{"compound": "Mg₂Pd₃Ga", "space_group": "P3̄m1, #164", "method": "PET-OMAD-S (machine-learned potential)", "volume [Å³ per atom]": 14.9}
{"compound": "Ti₃Pt", "space_group": "Pm3̄n, #223", "system": "P = 3 GPa", "measured": "Ti3Pt (Pm-3n) at ambient pressure: volume 15.91 Å³/atom (diffraction)", "method": "DFT (PBEsol)", "volume [Å³ per atom]": 15.2}
{"compound": "Ni₂MoWGe₄Si₄", "space_group": "C222, #21", "method": "HSE06 hybrid DFT", "volume [Å³ per atom]": 13.9}
{"compound": "CdIn₂SiO₆", "space_group": "R3̄, #148", "method": "TM", "volume [Å³ per atom]": 11.5}
{"compound": "TbRu2B2", "space_group": "I4/mmm", "system": "-1.5% uniaxial strain along [110]", "method": "DFT (PBEsol)", "volume [Å³ per atom]": 13.7}
{"compound": "Na₃H₂At", "space_group": "I4/mmm, #139", "system": "ε_biax = +2% in the (001) plane", "method": "MS-PBEl", "volume [Å³ per atom]": 23.0}
{"compound": "rock-salt ZnO", "space_group": "Fm3̄m, #225", "system": "uniaxial [001] strain of -0.5%", "measured": "unstrained ZnO (P63mc): volume 11.80 Å³/atom (diffraction)", "method": "AM05", "volume [Å³ per atom]": 9.6}
{"compound": "CV₂", "space_group": "P3̄m1, #164", "system": "uniaxial [112̄0] strain of -1.2%", "measured": "unstrained CV2 (Pbcn): volume 10.99 Å³/atom (diffraction)", "method": "MS-B86bl", "volume [Å³ per atom]": 10.7}
{"compound": "2H-CuAlO₂", "space_group": "P6₃/mmc, #194", "system": "ε_biax = -0.8% in the (101̄0) plane", "measured": "unstrained CuAlO2 (P63/mmc): volume 9.99 Å³/atom (diffraction)", "method": "HSE06 hybrid DFT", "volume [Å³ per atom]": 9.8}
{"compound": "MoTi5N6", "space_group": "P4/mmm", "method": "DFT (PBEsol)", "volume [Å³ per atom]": 9.4}
{"compound": "Mg2SnPbS2Se2", "space_group": "Cm", "system": "+1% uniaxial strain along [001]", "method": "DFT (PBEsol)", "volume [Å³ per atom]": 22.6}
{"compound": "LiBa₄B₃N₆", "space_group": "Im3̄m, #229", "method": "r²SCAN0", "volume [Å³ per atom]": 17.2}
{"compound": "HfSnO₄", "space_group": "Cmmm, #65", "method": "PET-MAD-S 1.6+D3(BJ) (machine-learned potential)", "volume [Å³ per atom]": 12.3}
{"compound": "WNi₃Pt", "space_group": "Cm, #8", "method": "PET-OMat-S (machine-learned potential)", "volume [Å³ per atom]": 12.7}
{"compound": "In₂TeS", "space_group": "R3m, #160", "method": "r²SCAN+D3(BJ)-ATM", "volume [Å³ per atom]": 26.4}
{"compound": "SrPbFeBiO₆", "space_group": "F4̄3m, #216", "method": "r2SCAN meta-GGA", "remark": "not the ground state; doubtful: the run may have ended in a false, metastable or unconverged electronic or spin state", "volume [Å³ per atom]": 13.5}